We ran DFT (PBEsol) on Cu3VSe4 [P-43m] and found that its mass density is 5.487 g/cc, its average nearest-neighbor distance is 2.364 Å, its a-axis lattice constant is 5.526 Å and its Se-site bond length averaged over the 4 nearest neighbours is 2.374 Å. Experimentally, Cu3VSe4 (P-43m) has a = 5.569 Å (powder).
We ran DFT (PBEsol) on HgZn3Se4 [Cm] and found that its mass density is 6.196 g/cc, its average nearest-neighbor distance is 2.465 Å, its a-axis lattice constant is 15.10 Å, its unit-cell edge length b is 4.052 Å, its c lattice constant is 7.045 Å and its β angle of the conventional unit cell is 117.6 deg.
We ran DFT (PBE) on Zr4Co7Ge6 [Im-3m] (+1% uniaxial strain along [110]) and found that its mass density is 8.185 g/cc, its average nearest-neighbor distance is 2.519 Å, its min. Co–1NN distance is 2.430 Å, its largest Co–ligand distance in the first coordination shell is 2.527 Å and its ⟨ε_⊥⟩ is -0.236 %.
We ran r2SCAN meta-GGA on orthorhombic PbSrHfSnO6 [Pmmm] and found that its mass density is 8.313 g/cc, its average nearest-neighbor distance is 2.210 Å, its a-axis lattice constant is 4.115 Å, its unit-cell edge length b is 5.775 Å, its c lattice constant is 5.784 Å and its Pb-site bond length averaged over the 12 nearest neighbours is 2.909 Å.
We ran DFT (PBE) on tetragonal TiSiO4 (titanium orthosilicate) [I41md] and found that its mass density is 4.143 g/cc, its average nearest-neighbor distance is 1.803 Å, its a-axis lattice constant is 6.246 Å, its c lattice constant is 5.753 Å and its Ti-site bond length averaged over the 6 nearest neighbours is 1.957 Å.
When orthorhombic ordered Ge0.5Sn0.5Se2 [Imma] is calculated with r2SCAN meta-GGA, the mass density is 5.553 g/cc, the average nearest-neighbor distance is 2.607 Å, the a-axis lattice constant is 7.371 Å, the unit-cell edge length b is 7.728 Å, the c lattice constant is 10.65 Å and the Ge-site bond length averaged over the 6 nearest neighbours is 2.587 Å.
When trigonal WAl2NbCo8 [P3m1] is calculated with DFT (PBEsol), the mass density is 9.543 g/cc, the average nearest-neighbor distance is 2.408 Å, the a-axis lattice constant is 4.624 Å, the c lattice constant is 7.537 Å and the W-site bond length averaged over the 16 nearest neighbours is 2.731 Å.
We ran DFT-LDA on monoclinic La3YO6 [Cm] and found that its mass density is 6.710 g/cc, its average nearest-neighbor distance is 2.310 Å, its a-axis lattice constant is 13.46 Å, its unit-cell edge length b is 3.833 Å, its c lattice constant is 6.612 Å and its β angle of the conventional unit cell is 119.2 deg.
We ran r2SCAN meta-GGA on KAgI2 [P-3m1] and found that its mass density is 4.685 g/cc, its average nearest-neighbor distance is 3.205 Å, its a-axis lattice constant is 4.566 Å, its c lattice constant is 7.869 Å and its I-site bond length averaged over the 6 nearest neighbours is 3.299 Å.
When D022-TiGa3 [I4/mmm] is calculated with DFT (PBE), the mass density is 6.697 g/cc, the average nearest-neighbor distance is 2.688 Å, the a-axis lattice constant is 3.802 Å, the c lattice constant is 8.818 Å and the Ti-site bond length averaged over the 12 nearest neighbours is 2.837 Å. Experiment gives TiGa3 (I4/mmm) a = 3.795, c = 8.748 Å (diffraction).
When ScLaO3 [C2/c] is calculated with DFT (PBEsol), the mass density is 5.869 g/cc, the average nearest-neighbor distance is 2.134 Å, the a-axis lattice constant is 9.902 Å, the unit-cell edge length b is 5.693 Å, the c lattice constant is 9.875 Å and the β angle of the conventional unit cell is 109.5 deg. When ScLaO3 (perovskite, Pnma) is measured, the density is 5.786 g/cm³ (from unit-cell volume).
We ran DFT (PBEsol) on wurtzite mercuric telluride and found that its mass density is 7.886 g/cc, its average nearest-neighbor distance is 2.819 Å, its a-axis lattice constant is 4.599 Å, its c lattice constant is 7.546 Å and its Hg-site bond length averaged over the 4 nearest neighbours is 2.821 Å. As measured, HgTe (coloradoite, F-43m) has a density of 8.07 g/cm³ (natural mineral).